ordered CrP0.5Sb0.5 (No. 187) | r²SCAN+rVV10 (remark: not the ground state) | density of states within about 0.2 eV of the Fermi level: 0.395 states/eV per atom | mean Fermi velocity: 4.835 10⁵ m/s | spin polarisation near the Fermi level: 16.03 % | largest spin moment on one atom: 3.154 μB
TiV (No. 65), at the lattice parameters of TiNb | r²SCAN+D3(BJ) | density of states at the Fermi level: 1.363 states/eV per atom | mean Fermi velocity: 2.922 10⁵ m/s | spin polarisation near the Fermi level: -49.37 % | largest spin moment on one atom: 1.482 μB
Bi2FeAlO6 (No. 123) | DFT-PBEsol (remark: doubtful: it includes the strain energy of another functional's geometry) | formation energy: -1.65 eV/atom
TiO2 (P6222), at 6 GPa | rigid-ion Morse (force field) | volume: 18.1 Å³/atom [observed: TiO2 (P42/mnm) at ambient pressure: volume = 10.39 Å³/atom (300 K, diffraction)]
Ge5Si (No. 156), under an applied pressure of 1.5 GPa | DFT-PBEsol | lowest optical phonon at the zone centre (negative if imaginary): 53.64 cm⁻¹
Ag3Hg (No. 221) | DFT-PBEsol | bulk modulus: 109 GPa
γ′-TaCo3, under an applied pressure of 5 GPa | EAM (force field) | volume: 12.1 Å³/atom [observed: TaCo3 (Pm-3m) at ambient pressure: volume = 12.36 Å³/atom (diffraction)]
WC-type MoN (No. 187), under biaxial strain of -3% in the (0001) plane | DFT-PBE (remark: without LO-TO splitting) | highest zone-center phonon: 519 cm-1
rock-salt KBr (No. 225) | DFT-PBE | lattice constant a: 6.709 Å | density: 2.618 g/cm³ | mean distance to the nearest neighbour: 3.354 Å [observed: a = 6.59 Å (298 K), density = 2.75 g/cm³ (rocksalt)]
orthorhombic NiGe (No. 62), shear strain of +1.5% between the [001] and [100] directions | DFT-PBEsol | mean distance to the nearest neighbour: 2.324 Å | shortest distance from Ge to its first shell of neighbours: 2.312 Å | longest distance from Ge to its first shell of neighbours: 2.503 Å
In4Ga3As7 (No. 160) | DFT-PBEsol | volume: 25.8 Å³/atom
Cu2NI (No. 119) | PET-MAD-S 1.6 (machine-learned potential) | shear modulus (Hill average): 12.72 GPa | Young's modulus (Hill average): 36.07 GPa | Poisson's ratio (Hill average): 0.418 | longitudinal speed of sound in a polycrystal: 4.019 km/s | transverse speed of sound in a polycrystal: 1.506 km/s | elastic Debye temperature: 187.9 K
YAl3B2N6 (No. 156) | DFT-r2SCAN | density of states within about 0.4 eV of the Fermi level: 0.380 states/eV per atom
2H-WSe2 (No. 194), under biaxial strain of -0.75% in the (0001) plane | PBE+D3(BJ) | lowest optical phonon at the zone centre (negative if imaginary): 27.40 cm⁻¹
Cu2Al3 (P-3m1), +0.8% biaxial strain in the (0001) plane | DFT-r2SCAN (remark: without LO-TO splitting) | highest zone-center phonon: 360 cm-1
SiGe (P3m1), +2% biaxial strain in the (0001) plane | GFN1-xTB (tight binding) | lowest optical phonon at the zone centre (negative if imaginary): 50.46 cm⁻¹
YH2F (No. 123) | PET-MAD-S 1.6 (machine-learned potential) | lowest optical phonon at the zone centre (negative if imaginary): -29.46 cm⁻¹
Ga2Al3NP4 (No. 8), under biaxial strain of -0.5% in the (100) plane | DFT-PBEsol | volume: 17.8 Å³/atom
Pb2BiTaO6 (No. 148) | DFT-r2SCAN | lattice constant a: 6.114 Å | lattice constant c: 14.01 Å | density: 9.891 g/cm³ | mean distance to the nearest neighbour: 2.150 Å
bcc Ta | optB86b-vdW | density of states within about 0.2 eV of the Fermi level: 1.336 states/eV per atom | mean Fermi velocity: 5.993 10⁵ m/s
calcite-type FeBO3 (R-3c), spins alternating (0001) planes | rSCAN (remark: doubtful: it includes the strain energy of another functional's geometry) | energy relative to the ferromagnetic start: -175.6 meV per Fe atom
ε-GaTe (No. 187) | DFT (LDA) (remark: doubtful: it includes the strain energy of another functional's geometry) | formation energy: -0.29 eV/atom [observed: GaTe (C2/m): formation enthalpy = -78 kJ/mol (298 K, calorimetry)]
LaPb2TaO6 (C2/m), -1.2% biaxial strain in the (001) plane | DFT-r2SCAN | electron effective mass: 0.38 m_e
Ta2ZrCN2 (Pm) | DFT-PBE | mean distance from the Zr site to its 6 nearest neighbours: 2.282 Å
ZrSn4S8Se2 (No. 156) | WC | electron effective mass: 0.54 m_e
hexagonal La2O3 (P-3m1), +3% biaxial strain in the (0001) plane, other dimensions held | PW91 | theoretical smallest direct gap: 3.922 eV [observed: La2O3 (C-form, Ia-3): optical gap = 5.6 eV (film, onset of strong absorption, UV absorption edge)]
GaAl2PAs2 (No. 156), +2.25% biaxial (0001) strain at constant perpendicular cell length | revPBE+D3(BJ) | theoretical smallest direct gap: 0.847 eV
inverse perovskite Sc3AlC | DFT-PBEsol | longitudinal speed of sound in a polycrystal: 8.317 km/s | transverse speed of sound in a polycrystal: 5.213 km/s | elastic Debye temperature: 653.6 K
MnNiF4 (No. 65), under biaxial strain of -2% in the (001) plane | DFT-PBEsol | magnetic moment: 0.50 μB/atom
ordered PdTeSe0.5S0.5 (No. 6) | PET-MAD-S 1.6 (machine-learned potential) | volume: 22.0 Å³/atom
ordered AlP0.5As0.25Sb0.25 (No. 8), +3% [010] uniaxial strain, lateral dimensions fixed | PBE+D3 | theoretical band gap: 0.93 eV
SnCd3S4 (No. 123) | rev-vdW-DF2 (remark: doubtful) | density of states within about 0.2 eV of the Fermi level: 0.118 states/eV per atom